Calculated properties

cadmium tungsten nitride (CdWN$_{2}$) (P6$_{3}$/mmc, hexagonal), on the lattice of ZnWN2 | HSE06 hybrid DFT | elastic Debye temperature 568.6 K
Bi3SbS3 (P21/m), +1% biaxial strain in the (100) plane | r2SCAN meta-GGA | hole mass (harmonic mean over directions) 0.327 m_e | energy relative to the unstrained cell 1.112 meV/atom | mean in-plane stress, positive in tension 0.574 GPa
C$_{4}$H$_{12}$I$_{4}$N$_{2}$ (P$\bar{1}$, triclinic), at 3 GPa | HSE06 hybrid DFT | calculated band gap 2.6 eV
In$_{2}$Ga$_{2}$Te$_{3}$S (Cmmm, orthorhombic) | vdW-DF2 (remark: doubtful: it includes the strain energy of another functional's geometry) | energy relative to the Fmm2 order -3.015 meV/atom
Pd7Cu (Fm-3m) | DFT-LDA | density of states within about 0.2 eV of the Fermi level 1.577 states/eV per atom | shear modulus (Hill average) 61.72 GPa | Young's modulus (Hill average) 169.8 GPa | elastic constant C11 272.4 GPa | elastic constant C12 205.3 GPa | elastic constant C44 92.72 GPa
ordered Pd$_{4}$Te$_{0.5}$Se$_{0.5}$ (C2, monoclinic), -1% biaxial strain in the (001) plane | r2SCAN meta-GGA | density of states within about 0.2 eV of the Fermi level 0.652 states/eV per atom | energy relative to the unstrained cell 0.508 meV/atom | mean in-plane stress, positive in tension -0.588 GPa
Cu$_{4}$AgAl$_{5}$ intermetallic (P4/mmm, tetragonal), +1.2% uniaxial strain along [110] | GGA-PBEsol (remark: doubtful: the cells may differ in a second way, such as a distortion that only some of them made, so their differences needn't come from the stated change) | energy relative to the unstrained cell 0.144 meV/atom | uniaxial stress, positive in tension 0.035 GPa
Ba2In7Sn (P-4m2), -1.5% uniaxial strain along [110] | r2SCAN meta-GGA (remark: doubtful) | density of states within about 0.2 eV of the Fermi level 0.255 states/eV per atom
cesium gold carbide (CsAuC$_{2}$) (P4$_{2}$/mmc, tetragonal) | r2SCAN+D3(BJ) | calculated smallest direct gap 2.164 eV
Na$_{2}$FeC$_{5}$N$_{6}$H$_{4}$O$_{3}$ (Pnnm, orthorhombic) | r2SCAN meta-GGA (remark: doubtful) | hole mass (harmonic mean over directions) 5.735 m_e
GeSe (P6$_{3}$/mmc, hexagonal), at 1 GPa | GGA-PBEsol | volume 22 Å³/atom; vs measured: GeSe (Pnma) at ambient pressure: volume = 22.91 Å³/atom (diffraction)
TaIr3O8 (R-3) | SevenNet-0 (machine-learned potential) | elastic constant C44 97.44 GPa | Poisson's ratio (Hill average) 0.355 | longitudinal speed of sound in a polycrystal 5.663 km/s | transverse speed of sound in a polycrystal 2.684 km/s | elastic Debye temperature 412.1 K
ordered Sc$_{0.625}$Ga$_{0.375}$N (Cmmm, orthorhombic) | mBEEF (remark: doubtful: it includes the strain energy of another functional's geometry) | energy relative to the P2/m order 14.45 meV/atom
barium copper oxide (BaCu$_{2}$O$_{2}$) (I4$_{1}$/amd, tetragonal), -3% biaxial strain in the (110) plane | PET-OMAD-S (machine-learned potential) | energy relative to the unstrained cell 10.50 meV/atom | mean in-plane stress, positive in tension -3.433 GPa
Zr$_{4}$RuAu intermetallic (P4/mmm, tetragonal) | rMS-RPBEl | density of states within about 0.2 eV of the Fermi level 0.597 states/eV per atom
technetium copper fluoride (TcCuF$_{6}$) (R$\bar{3}$, rhombohedral) | r2SCAN meta-GGA (remark: doubtful: two programs disagree under PBEsol) | density 4.710 g/cm³ | lattice constant a 4.918 Å